Bi2Si3O9 in P63/m, substitutional Lu impurity at the Bi site, site fraction 1/4
functional: DFT-PBEsol
lattice parameter a: 6.690 Å
unit cell dimension c: 9.757 Å
average distance from the impurity site to the 3 nearest atoms: 2.124 Å
ΔV_atom/V_atom: -1.672 %

Y4CSn2 in I4/mmm, Sb substituting for Sn, 1 in 10
functional: DFT-r2SCAN
lattice parameter a: 4.795 Å
unit cell dimension c: 15.89 Å
average distance from the impurity site to the 9 nearest atoms: 3.349 Å
ΔV_atom/V_atom: -0.138 %

Ca2Zn7Ga in P-4m2
functional: DFT-r2SCAN
remark: doubtful: the k-mesh, or the interpolation on it, may be too coarse
lattice parameter a: 4.220 Å
unit cell dimension c: 10.45 Å

TaMo3S3Se5 in P3m1
functional: rev-vdW-DF2
lattice parameter a: 3.290 Å
unit cell dimension c: 25.45 Å

Mo2Ga2C in P63/mmc, substitutional Re impurity at the Mo site, site fraction 1/16
functional: DFT-r2SCAN
lattice parameter a: 3.040 Å
unit cell dimension c: 17.97 Å
average distance from the impurity site to the 3 nearest atoms: 2.102 Å
ΔV_atom/V_atom: -0.263 %

Hf6CoSe2 in P31m, substitutional Br impurity at the Se site, site fraction 1/6
functional: DFT-r2SCAN
lattice parameter a: 7.456 Å
unit cell dimension c: 3.493 Å
average distance from the impurity site to the 9 nearest atoms: 2.900 Å
ΔV_atom/V_atom: 0.497 %

TaNbWRu in F-43m
functional: DFT-r2SCAN
lattice parameter a: 6.383 Å
volumetric mass density: 14.27 g/cc
average nearest-neighbour interatomic distance: 2.764 Å
minimum distance between any two atoms: 2.764 Å

Mg2Hg3Zn2Te7 in P1, In substituting for Zn (site 1 of 2), 1 in 4
functional: DFT-r2SCAN
lattice parameter a: 4.586 Å
b-axis length: 10.20 Å
unit cell dimension c: 11.18 Å
average distance from the impurity site to the 4 nearest atoms: 2.897 Å
ΔV_atom/V_atom: 2.755 %

ScTl2SbTe4 in P2/m, substitutional Pb impurity at the Tl site (site 1 of 2), site fraction 1/8
functional: DFT-r2SCAN
lattice parameter a: 7.645 Å
b-axis length: 4.333 Å
unit cell dimension c: 8.334 Å
average distance from the impurity site to the 6 nearest atoms: 3.313 Å
ΔV_atom/V_atom: -0.680 %

chalcopyrite CuAlS2 in I-42d
functional: DFT-r2SCAN
lattice parameter a: 5.294 Å
unit cell dimension c: 10.46 Å
measured: a = 5.334, c = 10.444 Å (chalcopyrite)

L12 TiPd3, substitutional Sn impurity at the Ti site, site fraction 1/8
functional: DFT-r2SCAN
lattice parameter a: 3.911 Å
average distance from the impurity site to the 12 nearest atoms: 2.817 Å
ΔV_atom/V_atom: 1.054 %

SrAgSi in P63/mmc
functional: DFT-r2SCAN
lattice parameter a: 4.341 Å
unit cell dimension c: 9.269 Å

Cd5Zn3Se6Te2 in R3m
functional: DFT-r2SCAN
lattice parameter a: 4.275 Å
unit cell dimension c: 84.84 Å

MgZrRhIn in F-43m, Hf substituting for Zr, 1 in 16
functional: DFT-r2SCAN
lattice parameter a: 6.598 Å
average distance from the impurity site to the 8 nearest atoms: 2.843 Å
ΔV_atom/V_atom: -0.084 %

Pd4Pt2CoAl2 in Cm
functional: DFT-r2SCAN
remark: doubtful: the run may have ended in a false, metastable or unconverged electronic or spin state
lattice parameter a: 10.57 Å
b-axis length: 4.019 Å
unit cell dimension c: 8.025 Å
angle between the a and c axes of the conventional cell: 131.1 deg

scandium chromite in Pnma
functional: DFT-HSE06
remark: not the ground state
lattice parameter a: 5.337 Å
b-axis length: 7.407 Å
unit cell dimension c: 5.020 Å
volumetric mass density: 4.851 g/cc
average nearest-neighbour interatomic distance: 1.985 Å
minimum distance between any two atoms: 1.951 Å
measured: a = 5.361, b = 7.385, c = 5.03 Å (1.5 K, neutron powder diffraction, on the paper's own axes)

HgZnS2 in I-42d, substitutional Ga impurity at the Zn site, site fraction 1/8
functional: DFT-r2SCAN
lattice parameter a: 5.724 Å
unit cell dimension c: 11.13 Å
average distance from the impurity site to the 4 nearest atoms: 2.311 Å
ΔV_atom/V_atom: 1.299 %

CrMnPd6 in P4/mmm, substitutional Fe impurity at the Cr site, site fraction 1/4
functional: DFT-r2SCAN
lattice parameter a: 3.891 Å
unit cell dimension c: 7.794 Å
average distance from the impurity site to the 12 nearest atoms: 2.730 Å
ΔV_atom/V_atom: -0.275 %

CaGe2O5 in P-1, substitutional Rh impurity at the Ge site (site 1 of 3), site fraction 1/8
functional: DFT-HSE06
lattice parameter a: 5.481 Å
b-axis length: 5.537 Å
unit cell dimension c: 6.959 Å
average distance from the impurity site to the 6 nearest atoms: 1.978 Å
ΔV_atom/V_atom: 1.332 %

LaPtGe2 in Cmcm
functional: DFT-r2SCAN
lattice parameter a: 4.422 Å
b-axis length: 17.29 Å
unit cell dimension c: 4.432 Å
volumetric mass density: 9.394 g/cc
average nearest-neighbour interatomic distance: 2.693 Å
minimum distance between any two atoms: 2.473 Å
measured: a = 4.377, b = 17.186, c = 4.394 Å (X-ray diffraction, on the paper's own axes)

Sc2RuAgC in P4/mmm, substitutional Fe impurity at the Ru site, site fraction 1/6
functional: DFT-r2SCAN
lattice parameter a: 4.589 Å
unit cell dimension c: 3.832 Å
average distance from the impurity site to the 2 nearest atoms: 1.812 Å
ΔV_atom/V_atom: -0.483 %

TaV2Si6 in C222
functional: DFT-r2SCAN
lattice parameter a: 4.652 Å
b-axis length: 7.982 Å
unit cell dimension c: 6.402 Å
volumetric mass density: 6.306 g/cc
average nearest-neighbour interatomic distance: 2.488 Å
minimum distance between any two atoms: 2.448 Å

Ba3Ti2PbO9 in P-3m1
functional: DFT-HSE06
lattice parameter a: 5.749 Å
unit cell dimension c: 7.058 Å

YCu3P2 in P-1
functional: DFT-PBEsol
lattice parameter a: 3.810 Å
b-axis length: 7.080 Å
unit cell dimension c: 7.423 Å

Ruddlesden-Popper Ba2ZrO4, substitutional H impurity at the O site (next to 2 Zr), site fraction 1/20
functional: DFT-r2SCAN
lattice parameter a: 4.208 Å
unit cell dimension c: 13.42 Å
average distance from the impurity site to the 2 nearest atoms: 2.155 Å
ΔV_atom/V_atom: 0.185 %

RaCd2As2 in P-3m1, substitutional Si impurity at the As site, doped with 16.7% silicon
functional: DFT-r2SCAN
lattice parameter a: 4.568 Å
unit cell dimension c: 7.968 Å
average distance from the impurity site to the 4 nearest atoms: 2.688 Å
ΔV_atom/V_atom: -0.152 %

Zr5C3N2 in R-3m
functional: DFT-r2SCAN
lattice parameter a: 3.297 Å
unit cell dimension c: 40.43 Å

pyrite-type PdN2 in Pa-3, As substituting for Pd, 12.5% As
functional: DFT-r2SCAN
remark: doubtful
lattice parameter a: 4.949 Å
average distance from the impurity site to the 6 nearest atoms: 2.180 Å
ΔV_atom/V_atom: -6.153 %

CaNiGe in P4/nmm
functional: DFT-r2SCAN
lattice parameter a: 4.165 Å
unit cell dimension c: 6.600 Å
measured: a = 4.193, c = 6.626 Å (X-ray diffraction)

ZrNi2Si2 in I4/mmm, substitutional Fe impurity at the Si site, site fraction 1/10
functional: DFT-PBEsol
lattice parameter a: 3.708 Å
unit cell dimension c: 9.733 Å
average distance from the impurity site to the 5 nearest atoms: 2.299 Å
ΔV_atom/V_atom: -0.187 %

Mg2Ag3In in Cmmm
functional: DFT-r2SCAN
lattice parameter a: 4.748 Å
b-axis length: 14.24 Å
unit cell dimension c: 6.578 Å

Pb2CdTe3 in Immm
functional: DFT-r2SCAN
lattice parameter a: 4.497 Å
b-axis length: 6.464 Å
unit cell dimension c: 13.47 Å
volumetric mass density: 7.716 g/cc
average nearest-neighbour interatomic distance: 3.118 Å
mean interatomic distance between tellurium and its 6 nearest neighbouring atoms: 3.198 Å